compound & space group & system & functional & remark & result & measured \\
\hline
KFeSe$_{3}$ & #166 & - & DFT (PBEsol) & - & ρ 4.597 g cm⁻³; average nearest-neighbor distance 2.531 Å; unit-cell parameter a 6.332 Å; c-axis lattice parameter 20.71 Å; average of the 2 shortest interatomic distances from the Se site 2.343 Å & - \\
C$_{10}$H$_{24}$N$_{2}$NiO$_{6}$ & #5 & at 4 GPa & r2SCAN+rVV10 & - & largest Ni–ligand distance in the first coordination shell 2.062 Å & - \\
PbCdSnS3 & P3m1 & - & DFT (PBEsol) & - & directionally averaged hole effective mass (harmonic mean) 0.411 m0; modulus of rigidity (Hill average) 26.56 GPa; E$_{VRH}$ 70.46 GPa; elastic stiffness constant C$_{11}$ 101.7 GPa; elastic stiffness constant C$_{12}$ 51.24 GPa & - \\
CsTlRuCl$_{6}$ & #216 & - & TM & - & average DOS within approximately ±0.2 eV of the Fermi level 0.737 states/eV per atom; spin polarization around the Fermi energy -100 %; largest atomic spin magnetic moment 1.403 μB & - \\
Ba$_{3}$HfZr$_{2}$As$_{6}$ & #12 & - & DFT (r2SCAN) & - & ρ 6.295 g cm⁻³; average nearest-neighbor distance 2.892 Å; unit-cell parameter a 7.092 Å; cell parameter along the b axis 12.29 Å; c-axis lattice parameter 7.768 Å; angle between the a and c axes of the conventional cell 107.7 deg & - \\
ordered Ge$_{0.75}$Si$_{0.25}$ & #11 & - & GFN1-xTB (tight binding) & - & frequency of the lowest Γ-point optical mode (negative values denote imaginary frequencies) 45.55 cm-1 & - \\
cubic perovskite cesium magnesium fluoride & - & started as I4/mcm & hybrid DFT (HSE06) & - & cell volume per atom 15 Å^3/atom & - \\
Pd$_{6}$NiBi & #123 & +2% uniaxial strain along [001] & LDA (VWN) & - & magnetization M 0.1 μ_B/atom & - \\
CaCuO$_{2}$ & #65 & - & LDA+U & - & average DOS within approximately ±0.2 eV of the Fermi level 0.249 states/eV per atom & - \\
ordered Cd$_{0.25}$Mg$_{0.75}$S$_{0.625}$Te$_{0.375}$ & #156 & - & PET-MAD-S 1.6 (machine-learned potential) & - & cell volume per atom 27 Å^3/atom & - \\
In$_{3}$Se & #44 & - & DFT (r2SCAN) & - & average DOS within approximately ±0.2 eV of the Fermi level 0.312 states/eV per atom; ⟨v$_{F}$⟩ 9.212 10⁵ m/s & - \\
Ag$_{2}$AuSb$_{4}$ & #12 & +1% biaxial strain in the (001) plane, other dimensions held & hybrid DFT (HSE06) & - & calculated energy gap 0.0 eV & - \\
Ti$_{2}$PdSb$_{3}$ & #115 & - & DFT (PBEsol) & - & calculated energy gap 0.0 eV & - \\
VRuFeIn & #216 & - & hybrid DFT (HSE06) & - & aggregate compressional wave velocity V$_{P}$ 6.191 km/s; polycrystalline transverse sound velocity 3.419 km/s; θ$_{D}$ from elastic constants 472.0 K & - \\
Nb$_{3}$MoC$_{2}$N$_{2}$ & #156 & - & DFT (LDA) & - & average DOS within approximately ±0.2 eV of the Fermi level 0.326 states/eV per atom & - \\
ordered CaCuP$_{0.5}$As$_{0.5}$ & #187 & - & PET-MAD-S 1.6 (machine-learned potential) & - & modulus of rigidity (Hill average) 49.23 GPa; E$_{VRH}$ 119.4 GPa; elastic stiffness constant C$_{11}$ 165.3 GPa; elastic stiffness constant C$_{12}$ 43.90 GPa; elastic stiffness constant C$_{13}$ 32.20 GPa; elastic stiffness constant C$_{33}$ 97.99 GPa & - \\
ordered Mg$_{0.5}$Cd$_{0.25}$Zn$_{0.25}$O & #156 & - & optPBE-vdW & - & directionally averaged hole effective mass (harmonic mean) 1.034 m0 & - \\
GeSc$_{4}$STe$_{6}$ & #164 & - & DFT (LDA) & - & calculated energy gap 0.2 eV & - \\
Y$_{3}$MnAl$_{3}$SiGe & #174 & spins alternating (10-11) planes & HISS & doubtful: it includes the strain energy of another functional's geometry & ΔE vs. FM start -283.2 meV per Mn atom & - \\
Ag$_{2}$Se$_{3}$ & #71 & - & DFT (r2SCAN) & - & ΔH$_{f}$ 0.1 eV atom⁻¹ & - \\
NbRe$_{2}$S$_{2}$Se$_{4}$ & #156 & - & rev-vdW-DF2 & - & cell volume per atom 20 Å^3/atom & - \\
Co2PtPd8 & C2/m & on the lattice of Co2PtNi8 & optPBE-vdW & - & average DOS within approximately ±0.4 eV of the Fermi level 1.044 states/eV per atom; spin polarization around the Fermi energy -22.11 %; largest atomic spin magnetic moment 1.753 μB & - \\
CsRbMnCl$_{4}$Br$_{2}$ & #119 & - & hybrid DFT (HSE06) & - & magnetization M 0.3 μ_B/atom & - \\
ScInS$_{2}$ & #166 & - & DFT (r2SCAN) & - & cell volume per atom 23 Å^3/atom & - \\
In$_{2}$SnS & #122 & +4.5% biaxial strain in the (001) plane, other dimensions held & DFT (r2SCAN) & - & energy difference ΔE with respect to the unstrained lattice 32.34 meV/atom; mean biaxial stress (tension positive) 3.399 GPa & - \\
titania(B) & #12 & -0.5% uniaxial strain along [100] & rigid-ion Morse (force field) & doubtful: it relaxed to a cell whose proportions differ from the given one's by over 8% & energy difference ΔE with respect to the unstrained lattice 0.057 meV/atom; uniaxial tensile stress (negative in compression) -0.252 GPa & - \\
Nb$_{2}$Ru$_{7}$ & #12 & - & PET-OMat-S (machine-learned potential) & - & frequency of the lowest Γ-point optical mode (negative values denote imaginary frequencies) 26.02 cm-1 & - \\
HfPd$_{2}$In & #123 & - & hybrid DFT (HSE06) & without LO-TO splitting & highest optical phonon frequency at Γ 163 cm-1 & - \\
C18Br6 & Fdd2 & - & SevenNet-l3i5+D3(BJ) (machine-learned potential) & - & cell volume per atom 20 Å^3/atom & volume = 19.28 Å³/atom (150 K, diffraction) \\
NbNi$_{7}$ & #225 & - & SevenNet-0 (machine-learned potential) & - & modulus of rigidity (Hill average) 64.53 GPa; E$_{VRH}$ 176.0 GPa; elastic stiffness constant C$_{11}$ 260.1 GPa; elastic stiffness constant C$_{12}$ 191.7 GPa; elastic stiffness constant C$_{44}$ 98.56 GPa; Poisson's ratio (Hill) 0.363 & - \\
FeB-type zirconium monogermanide & - & - & DFT (r2SCAN) & - & ΔH$_{f}$ -0.9 eV atom⁻¹ & - \\
M-Nb2O5 & I4/mmm & - & DFT (PBEsol) & - & average electron effective mass 0.49 m0 & Nb2O5 (α): electron mass = 4 m_e (oxygen-deficient, n-type, Seebeck effect) \\